First-principles data

Calculations on MgW [Cmmm] (+0.75% biaxial strain in the (001) plane) with SCAN yield a mean atomic volume of 16.6 Å^3/atom. In experiments on unstrained MgW (P2/c), the volume is 32.58 Å³/atom (diffraction).
Calculations on B2 NiAl [Pm-3m] (at 1.5 GPa) with r2SCAN yield a mean atomic volume of 11.6 Å^3/atom. When NiAl (Pm-3m) at ambient pressure is measured, the volume is 11.96 Å³/atom (diffraction).
With r2SCAN+rVV10, we obtain for SnReS4 [P2/m] (at 2 GPa) a longest Sn–neighbour distance in the first coordination sphere of 2.581 Å and a ΔV/V of -4.514 %.
Calculations on Ho8CoGa3 [P6_3mc] with PBE yield a heat of formation of -0.41 eV atom⁻¹.
Calculations on MgAl2CGe [P3m1] (at 3 GPa) with WC yield an electronic DOS in a window of about ±0.2 eV centered on the Fermi energy of 0.162 states/eV per atom.
With PET-MAD-S 1.6 (machine-learned potential), we obtain for Ga7PAs6 [R3] a minimum optical phonon frequency ω_min at the Γ point (imaginary modes negative) of 84.07 cm-1.
With non-SCC DFTB (tight binding), we obtain for SiO2 [P6_222] (+1.5% uniaxial strain along [1-100]) a mean atomic volume of 13.1 Å^3/atom. Experiment gives unstrained SiO2 (P6222) a volume of 13.23 Å³/atom (diffraction).
Calculations on Hf4ZrCN4 [R3m] with PW91 yield an electronic DOS in a window of about ±0.2 eV centered on the Fermi energy of 0.314 states/eV per atom.
With PBEsol+D3(BJ), we obtain for Al2NP [P3m1] a minimum optical phonon frequency ω_min at the Γ point (imaginary modes negative) of 139.6 cm-1.
With LDA, we obtain for simple cubic Bi a mean atomic volume of 32.8 Å^3/atom. In experiments on Bi (R-3m), the volume is 35.38 Å³/atom (diffraction).
Calculations on Zn3S2Se [Cm] (-0.8% uniaxial strain along [100]) with HSE06@PBE yield a computed bandgap energy of 2.83 eV.
Calculations on WSeTe [P-6m2] (-0.5% biaxial strain in the (0001) plane) with rev-vdW-DF2 yield a lattice strain perpendicular to the (0001) planes of 0.237 %.
Calculations on In5N2As3 [R3m] (+1.6% uniaxial strain along [0001]) with r2SCAN yield a lattice constant a of 3.968 Å, a unit-cell edge length c of 50.75 Å, a D_calc of 5.951 g/cm3, a mean NN distance of 2.368 Å, a minimum first-shell distance around In of 2.170 Å and a longest In–neighbour distance in the first coordination sphere of 2.679 Å.
Calculations on Ga3AlN4 [Cm] (-2.4% uniaxial strain along [001]) with PET-OMAD-S (machine-learned potential) yield a mean atomic volume of 11.0 Å^3/atom.
With CHGNet 0.3.0 (machine-learned potential), we obtain for NiCrO4 [Cmcm] (+0.5% uniaxial strain along [100]) a strain-induced change in total energy of 0.088 meV per atom and a uniaxial stress σ (positive in tension) of 0.479 GPa.
Calculations on HfW2TiO8 [Cmmm] with SevenNet-l3i5 (machine-learned potential) (remark: doubtful: it relaxed to a cell whose proportions differ from the given one's by over 8%) yield a mean atomic volume of 12.0 Å^3/atom.
Calculations on Cd6SSe4Te [P3m1] with MACE-MPA-0 (machine-learned potential) yield a mean atomic volume of 30.7 Å^3/atom.
With rev-vdW-DF2, we obtain for Fe3CoTe4 [P-4m2] (-3% biaxial strain in the (001) plane) a lattice constant a of 3.571 Å, a unit-cell edge length c of 12.96 Å, a D_calc of 7.402 g/cm3, a mean NN distance of 2.528 Å, a minimum first-shell distance around Te of 2.506 Å and a longest Te–neighbour distance in the first coordination sphere of 2.576 Å.
With PBEsol, we obtain for SrTi2GeO6 [P4/mmm] (at 4 GPa) a mean atomic volume of 11.3 Å^3/atom.
Calculations on wurtzite BN (+2.4% uniaxial strain along [1-100], other dimensions held) with PET-OMAD-S (machine-learned potential) yield a strain-induced change in total energy of 8.846 meV per atom and a uniaxial stress σ (positive in tension) of 19.77 GPa.
Calculations on Ni3Ga4 [C2/m] (+3% shear strain between [010] and [100]) with PET-OMat-S (machine-learned potential) yield a strain-induced change in total energy of 0.961 meV per atom and a shear stress component of 0.677 GPa.
Calculations on HfPdAl [F-43m] with PET-OMat-S (machine-learned potential) yield a mean atomic volume of 19.8 Å^3/atom.
Calculations on Hf2CN [R-3m] (+2% biaxial strain in the (11-20) plane) with PBEsol yield an electronic DOS in a window of about ±0.2 eV centered on the Fermi energy of 0.231 states/eV per atom, an average vF of 8.826 10⁵ m/s, a strain-induced change in total energy of 16.46 meV per atom and an average in-plane stress (tensile positive) of 11.01 GPa.
With SevenNet-l3i5+D3(BJ) (machine-learned potential), we obtain for K2CdF2Cl2 [P4/mmm] a minimum optical phonon frequency ω_min at the Γ point (imaginary modes negative) of 55.58 cm-1.
With PBE, we obtain for Pb2TeS5 [C2/c] a harmonic mean of the directional hole effective masses of 0.431 m_0.
With PBEsol, we obtain for Sn2GaNbO6 [P4/mmm] a computed bandgap energy of 0.90 eV.
Calculations on an isolated sheet of In2SeS with PBEsol yield a lattice constant a of 3.914 Å, a mean NN distance of 2.577 Å and a thickness excluding van der Waals radii of 5.246 Å.
With rev-vdW-DF2, we obtain for SnZnS2 [P4mm] an electronic DOS in a window of about ±0.2 eV centered on the Fermi energy of 0.179 states/eV per atom and an average vF of 4.180 10⁵ m/s.
Calculations on cubic perovskite CsNbO3 with PBEsol yield a computed minimum direct band gap of 1.325 eV.
With PBEsol, we obtain for BaSrCu2O4 [Amm2] an electronic DOS in a window of about ±0.2 eV centered on the Fermi energy of 0.180 states/eV per atom.
With PBEsol, we obtain for AlTaO4 [P-4m2] (remark: doubtful) an electron band mass of 0.79 m_0.
Calculations on an isolated sheet of PtSe2 with r2SCAN (remark: without LO-TO splitting) yield a maximum zone-center phonon frequency (no LO-TO splitting) of 231 cm-1.